DFT results

r2SCAN run on L12 Pt3Ag finished: volume per atom = 15.6 A^3/atom [measured: volume = 14.83 Å³/atom (diffraction)]
PET-OMat-S (machine-learned potential) run on FeCr3C4 [Pmmm] finished: volume per atom = 8.4 A^3/atom
MACE-MPA-0 (machine-learned potential) run on AlInGa4As6 [Cm], +3.6% biaxial strain in the (001) plane finished: volume per atom = 25.9 A^3/atom
rigid-ion Morse (force field) run on BaTiO3 [Amm2], +1% biaxial strain in the (010) plane (remark: doubtful) finished: volume per atom = 13.0 A^3/atom [measured: unstrained BaTiO3 (Amm2): volume = 12.87 Å³/atom (diffraction)]
PET-OMat-S (machine-learned potential) run on CuAu-type copper indium diselenide finished: volume per atom = 25.4 A^3/atom [measured: CuInSe2 (I-42d): volume = 24.26 Å³/atom (diffraction)]
MACE-MPA-0 (machine-learned potential) run on HfC2 [P6/mmm] finished: volume per atom = 9.2 A^3/atom
PBE run on HfGeO4 [Cmmm] finished: volume per atom = 11.5 A^3/atom [measured: HfGeO4 (I41/a): volume = 10.34 Å³/atom (diffraction)]
PET-MAD-S 1.6 (machine-learned potential) run on CsPbBr2Cl [P4/mmm] finished: volume per atom = 40.1 A^3/atom
rev-vdW-DF2 run on ordered W0.5Mo0.5O3 [Pm] finished: volume per atom = 12.7 A^3/atom
MACE-MPA-0 (machine-learned potential) run on Pt5InP [P4/mmm] finished: volume per atom = 16.1 A^3/atom
PET-OMAD-S (machine-learned potential) run on TaNbC2 [P-6m2] finished: volume per atom = 12.9 A^3/atom
r2SCAN run on RbAu3S2 [C2/m], -0.75% uniaxial strain along [010] finished: volume per atom = 27.9 A^3/atom